Calculations on hexagonal HfLi2 [P6/mmm] with RPA@r2SCAN yield an enthalpy of formation of 0.40 eV atom⁻¹.
With r²SCAN, we obtain for orthorhombic ordered Zn0.25Hg0.75S [Amm2] an atomic volume of 25.5 Å³ per atom.
Calculations on tetragonal Zr4MoPd [P4/mmm] with MACE-MPA-0 (machine-learned potential) yield a min. optical phonon freq. at Γ (imag. as negative) of 65.17 cm-1.
With GGA-PBEsol, we obtain for rhombohedral ordered Zn0.5Mg0.5Se0.25Te0.75 [R3m] a direction-averaged hole mass m_h (harmonic mean) of 0.264 m_e, a Hill-averaged shear modulus G_H of 16.93 GPa, a VRH Young's modulus of 45.12 GPa, an elastic constant C11 of 73.57 GPa and an elastic constant C12 of 32.82 GPa.
With r²SCAN, we obtain for tetragonal ordered In0.75Al0.25P [I-42m] (-2.4% (100) biaxial strain) a strain energy of 9.509 meV atom⁻¹ and an average in-plane stress (σ_xx + σ_yy)/2 (tensile > 0) of -2.677 GPa.
With HSE, we obtain for rhombohedral ordered Cd0.75Hg0.25Se0.25Te0.75 [R3m] an enthalpy of formation of -0.54 eV atom⁻¹.
Calculations on MAX-phase Mo2GaC with PBEsol+DMFT yield a largest long-lived d-shell local moment in the paramagnetic state of 0.110 μB, an instantaneous d-shell moment (maximum over sites) of 1.747 μB and a quasiparticle mass enhancement 1/Z of 1.096.
Calculations on Fe8Co2InSn [I4/mmm] with HSE (remark: doubtful: it relaxed to a cell whose proportions differ from the given one's by over 8%) yield an enthalpy of formation of -0.02 eV atom⁻¹.
Calculations on orthorhombic WAlS4 [Cmmm] with MACE-MPA-0 (machine-learned potential) (remark: without LO-TO splitting) yield a highest-frequency Γ mode without LO–TO splitting of 403 cm-1.
Calculations on LiAg3Sr4As4 [I-42m] with HSE yield a theoretical energy gap of 0.63 eV.
With HSE, we obtain for hexagonal KAgTe [P63/mmc] a ρ of 4.662 g/cm^3, a nearest-neighbor distance averaged over all atoms of 3.081 angstrom, an a-axis length of 4.802 angstrom, a lattice constant c of 9.795 angstrom and an avg. NN distance at the K site (12 neighbors) of 3.699 angstrom.
Calculations on hexagonal NiSn [P63/mmc] (lattice parameters set to IrSn values) with GGA-PBEsol (remark: without LO-TO splitting) yield a highest-frequency Γ mode without LO–TO splitting of 162 cm-1.
Calculations on trigonal ordered CaAuP0.5Sb0.5 [P3m1] (under an applied pressure of 2 GPa) with HSE (remark: without LO-TO splitting) yield a highest-frequency Γ mode without LO–TO splitting of 233 cm-1.
With GGA-PBEsol, we obtain for Hf4ZnGa [I422] an atomic volume of 18.9 Å³ per atom.
Calculations on trigonal Ga4NP2Sb [P3m1] (uniaxially strained by -1% along [1-100]) with MACE-MPA-0 (machine-learned potential) yield a strain energy of 0.305 meV atom⁻¹ and a stress along the uniaxial loading direction (positive for tension) of -0.512 GPa.
Calculations on Zr3S4Te2 [P-3m1] with r2SCAN+rVV10 yield an elastic constant C33 of 35.48 GPa, an elastic constant C44 of 9.76 GPa and a Hill-averaged Poisson ratio of 0.229.
Calculations on monoclinic SrCaMgSe3 [C2/c] with GW (G₀W₀@r2SCAN) yield a theoretical energy gap of 3.76 eV.
Calculations on orthorhombic AuC2N3 [Cmcm] (-2.4% (001) biaxial strain) with HSE06+D3 yield an atomic volume of 14.5 Å³ per atom.
With r²SCAN, we obtain for trigonal Zr3V2NbN6 [P3m1] an atomic volume of 10.7 Å³ per atom.
Experimentally, unstrained GaAs (F-43m) has a density of 5.34 g/cm³ (single crystal). Calculations on zinc-blende GaAs (+2% (110) biaxial strain) with r²SCAN yield a ρ of 5.121 g/cm^3, a nearest-neighbor distance averaged over all atoms of 2.467 angstrom, a minimum distance from Ga to its nearest neighbors of 2.467 angstrom, a maximum first-shell bond length around gallium of 2.492 angstrom and a strain along the (110) plane normal of -0.927 %.
With GGA-PBEsol, we obtain for hexagonal BaPdSn [P63/mmc] a bulk resistivity at room temperature of 72.7 μΩ·cm.
Calculations on KBC [P-6m2] with HSE yield a theoretical direct band gap of 1.603 eV.
Calculations on ScZrInGa [P4mm] with GGA-PBEsol yield an enthalpy of formation of -0.52 eV atom⁻¹.
When unstrained BN (F-43m) is measured, the highest zone-centre phonon is 1054 cm⁻¹. With GGA-PBEsol, we obtain for c-BN (+3.6% strain along [001], no Poisson relaxation) (remark: without LO-TO splitting) a highest-frequency Γ mode without LO–TO splitting of 1011 cm-1.
With WC, we obtain for cubic MnAu2Ga [Fm-3m] a mean density of states in a window of roughly ±0.2 eV centred on E_F of 0.428 states/eV per atom, a mean Fermi velocity ⟨v_F⟩ of 7.654 10⁵ m/s, a near-E_F spin polarization of -22.04 % and a maximum local spin moment of 3.794 μB.
With HSE, we obtain for orthorhombic La2NiZn [Amm2] (under an applied pressure of 4.5 GPa) a mean density of states in a window of roughly ±0.2 eV centred on E_F of 0.735 states/eV per atom and a mean Fermi velocity ⟨v_F⟩ of 2.595 10⁵ m/s.
Calculations on trigonal Ge2As2Te5 [P-3m1] with r2SCAN+rVV10 yield an enthalpy of formation of -0.01 eV atom⁻¹.
In the lab, unstrained Sn2S3 (Pnma) shows a band gap of 1.1 eV. With HSE, we obtain for ottemannite (Sn2S3) (+1.5% strain along [010], no Poisson relaxation) a theoretical energy gap of 1.56 eV.
Calculations on rhombohedral CsNa2P [R3m] with MS-B86bl yield a theoretical direct band gap of 0.460 eV.
With GGA-PBEsol, we obtain for Ta2Mo3 [I4/mmm] (on the lattice of W2Mo3) a c-axis resistivity–mean free path product of 8.809 10⁻¹⁶ Ω m².
Calculations on tetragonal ordered HgS0.25Se0.5Te0.25 [P-4m2] (lattice parameters set to Cd4SSe2Te values) with GAM yield a min. optical phonon freq. at Γ (imag. as negative) of 11.59 cm-1.
With PBEsol+D3, we obtain for rhombohedral Ba3Sb2O8 [R-3m] (+1.2% (0001) biaxial strain) a theoretical energy gap of 2.73 eV.